First-principles data

1. 2H-CuAlO2 (P63/mmc), +1% biaxial strain in the (0001) plane: DFT (PBEsol) volume per atom 10.1 Å³/atom [measured: unstrained CuAlO2 (P63/mmc): volume 9.99 Å³/atom (diffraction)]
2. L12 Fe3Ga, -1.5% strain applied along the [001] axis: PET-OMat-S (machine-learned potential) volume per atom 12.2 Å³/atom [measured: unstrained Fe3Ga (Pm-3m): volume 12.45 Å³/atom (diffraction)]
3. NbO2 (#141): DFT (PBE) volume per atom 12.0 Å³/atom [measured: NbO2 (I41/a): volume 11.69 Å³/atom (diffraction)]
4. Lu6Fe7Cu16 (#225): DFT (PBE) volume per atom 14.9 Å³/atom
5. HfSiO4 (P-4m2): MACE-MPA-0 (machine-learned potential) volume per atom 10.7 Å³/atom [measured: HfSiO4 (I41/amd): volume 10.73 Å³/atom (diffraction)]
6. MgZn3O4 (Amm2): DFT (PBE) volume per atom 12.9 Å³/atom
7. HfZrC2 (P4/mmm): r2SCAN+rVV10 volume per atom 12.7 Å³/atom
8. Ba2SrSi6N2O12 (P3), at 12 GPa: MACE-MPA-0 (machine-learned potential) volume per atom 12.3 Å³/atom
9. RuCuAl4 (#129), ε_biax = -2% in the (001) plane: PET-OMat-S (machine-learned potential) volume per atom 16.3 Å³/atom
10. simple cubic Bi: SevenNet-0 (machine-learned potential) volume per atom 35.3 Å³/atom [measured: Bi (R-3m): volume 35.38 Å³/atom (diffraction)]
11. MgZnSSe (P3m1): MACE-MPA-0 (machine-learned potential) volume per atom 23.5 Å³/atom
12. In2GaAlO6 (P-6m2), at 2 GPa: DFT (r2SCAN) volume per atom 11.1 Å³/atom